C18H18O2 (P-1): calculated and measured properties

Volume. Calculations give 8.6 Å³/atom with r2SCAN+rVV10. In the lab it is 9.13 Å³/atom (173 K, diffraction).